Compound & Symmetry & Case & Functional & Remark & Result & experimental value \\
\hline
Ta₄V₂C₃ & P3m1 & - & WC & - & electronic density of states near the Fermi level (within about 0.2 eV) 0.341 states/eV per atom & - \\
pyrite-type PtN₂ & - & +2.4% biaxial strain in the (001) plane, other dimensions held & GW (G0W0 from r²SCAN) & - & calculated electronic band gap 1.59 eV & - \\
anti-Ruddlesden–Popper Ca₄Bi₂O & - & - & HSE06 hybrid DFT & - & calculated smallest direct gap 1.756 eV & - \\
orthorhombic MgSiN₂ & Pna2₁ & +2.25% biaxial strain in the (100) plane, other dimensions held & DFT-LDA & - & energy relative to the unstrained structure 13.31 meV atom⁻¹; average in-plane stress (σxx + σyy)/2 (tensile > 0) 9.301 GPa & - \\
AlBP₂ & P3m1 & +0.5% uniaxial strain along [1-100] & PBE0-1/3 & - & calculated smallest direct gap 3.276 eV & - \\
SrCu₂Ga & R3̄m & - & r2SCAN meta-GGA & - & E_form -0.28 eV atom⁻¹ & - \\
Hf₄InGaN₂ & P6̄m2 & - & r2SCAN meta-GGA & - & resistivity ρ at 300 K 27.8 uOhm cm & - \\
TaTiSi & I4/mmm & - & vdW-DF-cx & - & electronic density of states near the Fermi level (within about 0.4 eV) 0.621 states/eV per atom & - \\
ScB₃N₄ & Pm & - & sX-LDA & - & volume per atom 7.9 A^3/atom & - \\
Cs₂BaZn₂Se₄ & C2/m & - & DFT (PBEsol) & - & volume per atom 32.0 A^3/atom & - \\
ordered MgS₀.₅Se₀.₅ & R3̄m & - & GLLB-SC & - & calculated electronic band gap 4.20 eV & - \\
BaGe₂O₅ & P1̄ & - & r²SCAN+D3(BJ) & doubtful & orientationally averaged effective hole mass (harmonic average) 2.571 m0 & - \\
Sc2IrNi3 & R-3m & - & PBEsol+DMFT & - & largest lasting magnetic moment of any d shell in the paramagnetic regime 0.092 μB; maximum instantaneous local moment of a d shell 1.030 μB; ratio of the quasiparticle effective mass to the band mass 1.301 & - \\
KNaTeBr6 & P312 & - & PET-OMat-S (machine-learned potential) & without LO-TO splitting & ω_max(Γ) 191 cm⁻¹ & - \\
tetragonal LaVO₄ & - & - & DFT (PBEsol) & - & volume per atom 15.0 A^3/atom & LaVO4 (P21/c): volume 13.90 Å³/atom (293 K, diffraction) \\
Sr4Sb2O & I4mm & - & HSE06 hybrid DFT & - & calculated smallest direct gap 1.679 eV; orientationally averaged effective hole mass (harmonic average) 0.302 m0 & - \\